Computed values

hexagonal C2 Ge1 In1 Ti4 in P-6m2 by DFT (LDA) => computed energy band gap 0.00 eV
monoclinic Mg3 N6 Ti1 Zr2 in C2/m by DFT-PBEsol => formation energy -1.46 eV per atom
Mg2CdHgS2Se2 in Pmm2 by DFT-r2SCAN => ε_s 10.0
Cs2AuBr in Cmcm by DFT-r2SCAN => hole effective mass (harmonic mean over directions) 0.593 m₀
Li3TaO4 in I-42m by PET-OMat-S (machine-learned potential) => mean atomic volume 11.8 Å³ per atom; vs experimental value: Li3TaO4 (C2/c): volume 9.43 Å³/atom (293 K, diffraction)
tetragonal F4 Rb2 Ta1 in I4/mmm, in the Rb2VF4 lattice by DFT-r2SCAN => mean NN distance 2.278 Å, mean bond length between the Ta site and its 6 nearest neighbours 2.111 Å
monoclinic Ca1 Hf1 Na2 Te4 in P2/m by revM11 => computed energy band gap 5.28 eV
BaCaAs2 in P-6m2, -1% uniaxial strain along [1-100] by SG4 => mean atomic volume 30.2 Å³ per atom
hexagonal In1 Mn1 in P6/mmm, -1% [11-20] uniaxial strain by DFT-PBEsol => lowest optical phonon frequency at Γ (imaginary shown as negative) 31.78 cm⁻¹
monoclinic Nb1 Se4 Y1 in C2/c by TPSS => DOS near E_F (about ±0.4 eV) 0.119 states/eV per atom
Ta3W2Ru in P4/mmm by DFT-PBEsol => K_0 269 GPa
cubic Cd1 Cu3 in Pm-3m, in the Au3Cd lattice by optB88-vdW => DOS near E_F (about ±0.2 eV) 0.366 states/eV per atom
BaSnBiTaO6 in Cm by DFT-r2SCAN => lowest optical phonon frequency at Γ (imaginary shown as negative) 72.60 cm⁻¹
VO in P4/nmm, +2.25% shear strain between [100] and [001] by DFT-PBEsol => lowest optical phonon frequency at Γ (imaginary shown as negative) 176.8 cm⁻¹
trigonal nickel disulphide in P-3m1, in the NiSe2 lattice by r2SCAN+rVV10 => lowest optical phonon frequency at Γ (imaginary shown as negative) 215.1 cm⁻¹
tetragonal Au1 Cu1 Zn2 in P4/mmm by OFR2 (remark: doubtful: it includes the strain energy of another functional's geometry) => formation energy -0.14 eV per atom
cubic Fe1 Mn1 Sn2 in Fm-3m by PET-OMat-S (machine-learned potential) => K_0 109 GPa
tetragonal Al1 Cu1 Zn2 in I-4m2 by PET-OMat-S (machine-learned potential) => formation energy -0.04 eV per atom
AgCd2AlS4 in I-42m by WC => electron effective mass m* 0.17 m₀
monoclinic Cu2 Ge1 S3 Te1 Zn1 in Cm by DFT-HSE06 => mean atomic volume 20.8 Å³ per atom
triclinic Al4 At4 Se1 Te3 in P1, P = 2 GPa by HSE06+D3 => longest Al bond length in the first coordination shell 2.657 Å, volumetric strain -14.68 %
tetragonal Ba3 O4 Pt1 in I4/mmm, biaxially strained by -0.5% in the (001) plane by DFT-HSE06 => mean atomic volume 18.0 Å³ per atom
tetragonal Au1 Ca1 Ni1 Si2 in I-4m2 by DFT-PBEsol => K_0 113 GPa
orthorhombic Mo1 O8 V2 in Cmm2, -0.75% [010] uniaxial strain by DFT-r2SCAN (remark: doubtful: two programs disagree under PBEsol) => c-axis length 4.168 Å; vs experimental value: Mo1 O8 V2 (Cmm2): a = 3.62, b = 19.4, c = 4.13 Å (diffraction, on the paper's own axes)